crystal, space group, system, functional, remark, result, experiment
La3AgSiS7, "P63, no. 173", uniaxial [0001] strain of -1.5%, r2SCAN, -, volume 22.9 Å³ per atom, "unstrained La3AgSiS7 (P63): volume 22.67 Å³/atom (293 K, diffraction)"
ZrTiO4, Cm, +2.4% biaxial strain in the (010) plane, PBEsol, -, longest distance from Ti to its first shell of neighbours 2.364 Å; strain normal to the (010) plane -1.881 %, -
BaTm2NiSe5, "I4/mcm, no. 140", -, PBE, -, lattice constant a 7.876 Å; lattice constant c 14.11 Å, -
ordered CdS0.375Te0.625, "P3m1, no. 156", uniaxial [0001] strain of +1%, PBEsol, -, mean transverse strain -0.313 %, -
Ba2ZrSnO6, "P4/mmm, no. 123", -, PBEsol, without LO-TO splitting, highest zone-center phonon 713 cm⁻¹, -
CsBiRe2O8, "P-3m1, no. 164", "(0001) biaxial strain, ε∥ = +3%, ε⊥ = 0", LDA, -, density of states within about 0.4 eV of the Fermi level 0.480 states/eV per atom, -
Pt3NiS4, R3m, -, rev-vdW-DF2, -, density 9.436 g/cm³; mean distance to the nearest neighbour 2.293 Å; lattice constant a 3.559 Å; lattice constant c 37.17 Å; mean distance from the S site to its 3 nearest neighbours 2.293 Å, -
InAlO3, P63/mmc, +2% biaxial strain in the (10-10) plane, HSE06@PBE, -, theoretical smallest direct gap 3.891 eV, -
Sb2Se3, Pnma, -1% biaxial strain in the (100) plane, LDA, -, volume 25.9 Å³ per atom, unstrained Sb2Se3 (Pnma): volume 26.92 Å³/atom (diffraction)
AsNbO4, Pnna, -, MACE-MPA-0+D3(BJ) (machine-learned potential), -, highest zone-centre vibration of the computed cell 888.1 cm⁻¹, -
In6WO12, "R-3, no. 148", -, HSE06@PBE, -, theoretical band gap 3.71 eV, -
Mg2Cd3Co3O8, "Pm, no. 6", -, SevenNet-l3i5 (machine-learned potential), not the ground state, volume 14.0 Å³ per atom, -